| crystal | space group | functional | result | expt. |
|---|---|---|---|---|
| monoclinic Ag4Ni3O10Sb2 | C2/m | r2SCAN+U | largest local spin moment inside an integration sphere 1.69 μ_B | - |
| Ra5AmO6 | C2/m | DFT-r2SCAN | largest local spin moment inside an integration sphere 5.96 μ_B | - |
| tetragonal Ce2S4Sr | I-42d | DFT-r2SCAN | largest local spin moment inside an integration sphere 1.00 μ_B; stabilization energy of the best altermagnetic state over the best competing magnetic state -0.3 meV per magnetic atom | - |
| triclinic IrLi4O5 | P-1 | DFT-r2SCAN | largest local spin moment inside an integration sphere 1.06 μ_B | - |
| trigonal NiO6SnTe | P-31c | r2SCAN+U | largest local spin moment inside an integration sphere 1.76 μ_B; average spin splitting in the highest 1 eV of occupied states 0.016 eV; average spin splitting in the lowest 1 eV of unoccupied states 0.009 eV; stabilization energy of the best altermagnetic state over the best competing magnetic state 1.7 meV per magnetic atom | - |
| monoclinic FeMo2S4 | C2/c | DFT-r2SCAN | largest local spin moment inside an integration sphere 3.18 μ_B; stabilization energy of the best altermagnetic state over the best competing magnetic state -2.2 meV per magnetic atom | FeMo2S4 (Cc): ordered moment = 3.16 μB (for Fe, at a low temperature, by neutron diffraction, on a powder) |
| orthorhombic Co5InY12 | Immm | DFT-r2SCAN | largest local spin moment inside an integration sphere 1.52 μ_B | - |
| triclinic CaCoO7P2 | P-1 | r2SCAN+U | largest local spin moment inside an integration sphere 2.66 μ_B | - |
| monoclinic BrCl6Os | C2/c | r2SCAN+rVV10 | largest local spin moment inside an integration sphere 1.45 μ_B; stabilization energy of the best altermagnetic state over the best competing magnetic state -7.9 meV per magnetic atom | - |
| monoclinic Ce2Rb3ScTe6 | C2/m | r2SCAN+rVV10 | largest local spin moment inside an integration sphere 1.05 μ_B | - |
| BaCuF4 | Cmc21 | DFT-r2SCAN | largest local spin moment inside an integration sphere 0.74 μ_B; stabilization energy of the best altermagnetic state over the best competing magnetic state -0.8 meV per magnetic atom | - |
| Mn2In9 | P21/c | DFT-r2SCAN | largest local spin moment inside an integration sphere 3.82 μ_B; average spin splitting in the highest 1 eV of occupied states 0.075 eV; average spin splitting in the lowest 1 eV of unoccupied states 0.077 eV; highest degree of spin polarisation of an electric current 14 %; stabilization energy of the best altermagnetic state over the best competing magnetic state 2.2 meV per magnetic atom | - |
| tetragonal La3Mn2N3Si2 | I4/mmm | DFT-r2SCAN | largest local spin moment inside an integration sphere 2.76 μ_B | - |
| BaLaCuRuO6 | I-4 | r2SCAN+U | largest local spin moment inside an integration sphere 1.49 μ_B | - |
| Sr2MnTiO6 | P4/mmm | r2SCAN+U | largest local spin moment inside an integration sphere 2.54 μ_B | - |
| orthorhombic CrN3U2 | Immm | DFT-r2SCAN | largest local spin moment inside an integration sphere 1.91 μ_B | - |